When Y3ZrPd12 [P4/mmm, No. 123] is calculated with phonons alone in r2SCAN, at 300 K, the electron mean free path λ at room temperature (r2SCAN, with any SOC correction) is 27.3 nm and the phonon contribution to the electrical resistivity at room temperature at the r2SCAN level, with any spin-orbit coupling (SOC) correction included is 8.52 μΩ-cm. We ran HSE06 on KAgCO3 [Ibca] and found that its calculated band gap is 3.81 eV. We ran r²SCAN on W2C [P-31m, No. 162] and found that its rigidity modulus is 175 GPa and its Young's modulus E is 451 GPa. As measured, it has a Young's modulus of 444 GPa (polycrystal, extrapolated to zero porosity from the density dependence). When the Al2TeSe2(1 0 0) surface [I41md, No. 109] is calculated with r2SCAN+rVV10, the surface formation energy is 0.69 J m-2. When the IrPt4(0001) surface [R-3m, No. 166] is calculated with r²SCAN, the work function φ is 5.59 eV. We ran r²SCAN on CdNpO4 [Cmmm, No. 65] and found that its maximum local magnetic moment is 0.94 Bohr magnetons, its saturation magnetisation μ_0M_s is 0.00 T and its E(lowest non-FM order) − E(FM) is -7 meV per magnetic atom. When LiGaO2 [Pna21] (gap: G0W0, wavelength: 589, thickness: 500) is calculated with r2SCAN with independent particles and G0W0's gap, where absorption reaches 1 per μm, the absorption onset (α = 1 μm⁻¹) is 6.22 eV. We ran r2SCAN+rVV10 on Ge2TeSe2 [Cc, No. 9] and found that its highest principal lattice thermal conductivity (LTC) at room temperature from an r2SCAN phonon BTE calculation is 0.45 W m-1 K-1. We ran the Bethe-Salpeter equation (on r2SCAN's bands) on Sr2GeO4 [P21/c] and found that its S1 exciton binding energy (BSE) is 0.642 eV, its singlet–triplet energy gap ΔEST is 225.9 meV, its lowest bright exciton oscillator strength for optimally polarised light is 1.3 per nm³, its total oscillator strength of the first bright excitonic transition is 0.42 per nm³, its offset above S1 of the lowest singlet exciton that is not optically dark is 0.000 meV and its splitting between the lowest singlet and the lowest bright exciton is 0.000 meV. When half-Heusler TiPtGe [F-43m] is calculated with perturbation theory (r2SCAN), the high-frequency dielectric constant ε∞ used in the AMSET calculation is 17.4. When monoclinic LiYO2 [P21/c, No. 14] is calculated with r²SCAN, the lattice thermal conductivity κa at room temperature from r2SCAN BTE calculations is 7.38 W m-1 K-1, the κL along b at room temperature (r2SCAN, phonon BTE) is 6.97 W m-1 K-1, the κph ∥ c (300 K, BTE, r2SCAN) is 6.35 W m-1 K-1, the phonon mean free path at 50% cumulative lattice thermal conductivity at room temperature (BTE, r2SCAN) is 34.7 nm, the isotope-pure κph at room temperature, averaged over directions (BTE, r2SCAN) is 7.10 W m-1 K-1 and the four-phonon contribution to the total scattering rate of heat-carrying phonons at room temperature (BTE, r2SCAN) is 4.5 %. When TaIr4Al3 [P4/mmm, No. 123] is calculated with r²SCAN, the current spin polarization P (majority minus minority) is 0.00 %, the minimum plasma frequency over all directions is 1.29 eV, the largest principal plasma frequency is 5.84 eV, the resistivity–mean free path product is 10.6 10⁻¹⁶ Ω m², the ρ × λ (best axis) is 7.3 10⁻¹⁶ Ω m² and the resistivity scaling figure of merit ρ0 × λ (worst axis) is 135.9 10⁻¹⁶ Ω m². When Hf7TiO16 [P1] is calculated with r²SCAN, the lattice thermal conductivity κa at room temperature from r2SCAN BTE calculations is 4.86 W m-1 K-1, the κL along b at room temperature (r2SCAN, phonon BTE) is 4.98 W m-1 K-1, the κph ∥ c (300 K, BTE, r2SCAN) is 4.35 W m-1 K-1, the phonon mean free path at 50% cumulative lattice thermal conductivity at room temperature (BTE, r2SCAN) is 37.8 nm, the isotope-pure κph at room temperature, averaged over directions (BTE, r2SCAN) is 4.65 W m-1 K-1 and the four-phonon contribution to the total scattering rate of heat-carrying phonons at room temperature (BTE, r2SCAN) is 7.0 %. When CaLaAuSi3 [Fmmm, No. 69] is calculated with r²SCAN, the enthalpy of formation is -0.80 eV/atom. We ran r2SCAN+rVV10 on CoPdSb2 [P-3m1, No. 164] and found that its volume is 18.3 Å^3/atom. When CdGeAsP [I212121, No. 24] is calculated with Boltzmann equation in r2SCAN, the fractional contribution of intermode tunnelling to κph at room temperature from the phonon Boltzmann equation in r2SCAN is 0.75 %, the max/min LTC anisotropy at room temperature (DFT-r2SCAN + BTE) is 1.10, the κ_lat along the lowest-conductivity axis (T = 300 K, BTE, r²SCAN) is 7.91 W m-1 K-1, the average frequency-normalised phonon linewidth at room temperature (Boltzmann transport, r2SCAN) is 1.04 % and the mean κ_lat at room temperature obtained by solving the phonon Boltzmann equation with r2SCAN force constants is 8.31 W m-1 K-1. We ran r2SCAN+U on Ni2Te3O8 [C2/c, No. 15] and found that its mean free path at which the normalized cumulative κph reaches 0.5 at room temperature in r²SCAN+U BTE calculations is 36.5 nm, its four-phonon contribution to the total scattering rate of heat-carrying phonons at room temperature (BTE, r2SCAN+U) is 6.4 % and its Δκ_lat/κ_lat on full isotopic enrichment of every element (r2SCAN+U, 300 K) is 0.6 %. When chalcopyrite BeSnAs2 [I-42d] is calculated with derived from AMSET without the carriers' screening of phonons (r2SCAN's bands fitted to HSE06's, with spin-orbit coupling), and from the phonons' Boltzmann equation (r2SCAN), the zT_max (n-type, 300 K, calculated κ_lat) is 0.0238. When Heusler ScNi2In (pair: In Sc) is calculated with a learned potential, the minimum MLIP antisite pair formation energy (cells relaxed with the MLIP, not with DFT) is 1.32 eV and the lowest alternative site-ordering energy with the crystal as zero, by MLIP on cells optimised with the MLIP and not DFT (smallest cells, or any cell when clearly below zero) is 44 meV atom⁻¹. We ran PBEsol on Mo2C [P-31m] and found that its 300 K nanowire resistivity for a square cross section 8 nm on a side is 50.4 μΩ-cm. When the HgZn3Se4(0 1 0) surface [Pmn21, No. 31] is calculated with r2SCAN+rVV10, the ionization energy is 5.82 eV. We ran r²SCAN on AgIn2AsS2 [I-4m2] and found that its volume is 25.9 Å^3/atom. When Cd5TeS4 [I-4m2, No. 119] is calculated with r2SCAN+rVV10, the enthalpy of formation is -0.71 eV/atom. We ran r²SCAN on Sc7In3N2 [I4/mmm, No. 139] and found that its calculated density is 4.89 g/cm3, its energy relative to the most stable decomposition products is 62 meV atom⁻¹, its cohesive energy (E_coh) is 4.84 eV/atom and its electronic density of states at the Fermi level N(EF) is 0.18 per eV per atom. When K2ThS3 [C2/m, No. 12] (temperature: 600, carriers: electrons, doping: 19) is calculated with strained cells' stresses (r2SCAN+rVV10), the longitudinal elastic constant cl (input to AMSET) is 67 GPa. When Pd2Te [Pnma, No. 62] is calculated with r2SCAN+rVV10, the volume is 18.8 Å^3/atom. When Tl2PbZrSe4 [C2/c, No. 15] is calculated with DD-r2SCANH with spin-orbit coupling, the calculated band gap is 1.07 eV. We ran r²SCAN on the (11-1) surface of BiAl(BO3)2 [C2] and found that its surface formation energy is 0.77 J m-2. When LiNi9O10 [P-1, No. 2] is calculated with r²SCAN, the bulk modulus B0 is 204 GPa. When pyrochlore Gd2Sn2O7 is calculated with Meep, on r2SCAN with the gap of HSE06, the wire-grid polarisation extinction ratio for 193 nm light is 13.4 dB and the wire grid polarizer transmission (193 nm) is 39 %. When ZrMoGe [Pnma, No. 62] is calculated with a calculation of the electrons' pair interaction (RPA screening on LDA's bands), the Fermi-surface-averaged screened Coulomb interaction μ is 0.20. When the ferroelectric BaAl2O4(0001) surface is calculated with r2SCAN+rVV10, the surface formation energy is 1.34 J m-2.